At the PBEsol level, Sr2LaInTe4 (P2/m) shows a ΔE_f of -1.33 eV atom⁻¹.
According to PBEsol, GaAl2P3 (Cc) (+2% uniaxial strain along [100], other dimensions held) has a hole eff. mass (directional harmonic avg.) of 0.301 m₀, a strain energy of 3.840 meV per atom and a uniaxial stress (+ tensile, − compressive) of 3.077 GPa.
At the PBEsol level, Sc3InGa2Al4Sb10 (C2, monoclinic) shows a m_e* of 0.31 m₀.
At the HSE06 level, Ir2PtNi (I-4m2, tetragonal) shows an electronic density of states near the Fermi level (within about 0.2 eV) of 0.847 states/eV per atom and a mean carrier speed at the Fermi energy of 4.499 10⁵ m/s.
At the HSEsol level, SrCaTe4 (P4/nbm, tetragonal) (+1.6% uniaxial strain along [110], other dimensions held) shows a calculated band gap of 0.69 eV.
At the PBEsol+SOC level, EuPt (Cmcm, orthorhombic) shows a net magnetization of 3.38 Bohr magnetons per atom.
According to vdW-DF, GaBr2I (C2/m, monoclinic) (remark: doubtful) has a hole eff. mass (directional harmonic avg.) of 1.945 m₀.
At the r2SCAN level, Ga3Al2AsNP3 (C222_1, orthorhombic) (+1.5% biaxial strain in the (001) plane, other dimensions held) shows a calculated band gap of 1.42 eV.
According to BEEF-vdW, MgO4 (P2/m, monoclinic) (remark: without LO-TO splitting) has a highest Γ-point phonon frequency of 1485 cm^-1.
At the r2SCAN level, ZrVW (Imma, orthorhombic) shows a volume of 17.5 Å^3/atom.
According to MACE-MPA-0 (machine-learned potential), LaAuAg (I4mm, tetragonal) (remark: without LO-TO splitting) has a highest Γ-point phonon frequency of 122 cm^-1.
At the HSEsol level, Pt3SeS3Te2 (P3m1, trigonal) shows a calculated band gap of 0.00 eV.
According to PBEsol+DMFT, Hf3NbCN2 (Imm2, orthorhombic) (+0.5% uniaxial strain along [001]) has a largest screened d-shell local moment in the paramagnetic phase of 0.033 μ_B, a highest instantaneous on-site magnetic moment of the d electrons of 1.663 μ_B and a mass enhancement factor of 1.030.
At the r2SCAN level, NaZn4As3 (R-3m, rhombohedral) (-1.6% uniaxial strain along [11-20]) shows a strain energy of 1.904 meV per atom and a uniaxial stress (+ tensile, − compressive) of -1.816 GPa.
At the r2SCAN level, Fe8InGaAl6 (Fmmm, orthorhombic) (no spin) (remark: doubtful: it includes the strain energy of another functional's geometry) shows an energy relative to the ferromagnetically initialized state of 110.2 meV per Fe atom.
At the HSE06 level, B2 VRu (Pm-3m, cubic) (+2.4% uniaxial strain along [111]) shows a volume of 13.2 Å^3/atom. Measurements on unstrained VRu (Pm-3m) find a volume of 13.37 Å³/atom (diffraction).
At the MACE-MPA-0 (machine-learned potential) level, Li5CoSeO2 (P4/mmm) shows an isotropic shear modulus μ (Hill approximation) of 30.05 GPa, a VRH Young's modulus of 75.48 GPa, an elastic modulus C11 of 93.88 GPa, an elastic modulus C12 of 15.14 GPa, an elastic modulus C13 of 38.80 GPa and an elastic modulus C33 of 94.64 GPa.
According to r2SCAN+D3(BJ), CS14 (R-3m) (+3% biaxial strain in the (0001) plane) has a volume of 26.6 Å^3/atom. In experiments on unstrained CS14 (R-3m), the volume is 25.30 Å³/atom (diffraction).
At the LDA level, Ti2Fe3Al (P4/mmm, tetragonal) shows an electronic density of states near the Fermi level (within about 0.2 eV) of 0.925 states/eV per atom.
At the EAM (force field) level, Co4PdCu (P-6) (+1.6% uniaxial strain along [11-20]) shows a strain energy of 1.309 meV per atom and a uniaxial stress (+ tensile, − compressive) of 2.216 GPa.
At the HSE06 level, Ga5NPAs3 (P1, triclinic) (Cm order with 42% unlike pairs) shows a lattice constant a of 3.828 Å, a b-axis length of 6.610 Å, a c of 8.470 Å, a density of 5.244 g/cc and a mean nearest-neighbour (NN) spacing of 2.235 Å.
According to PET-OMat-S (machine-learned potential), BaZnIn (C2/m, monoclinic) has a ΔE_f of -0.34 eV atom⁻¹.
According to HSE06, TiMoTaO6 (P-31c, trigonal) has a calculated band gap of 1.64 eV.
According to HSE06+D3, CS2 (P4_2/mnm, tetragonal) (remark: doubtful) has a hole eff. mass (directional harmonic avg.) of 1.119 m₀.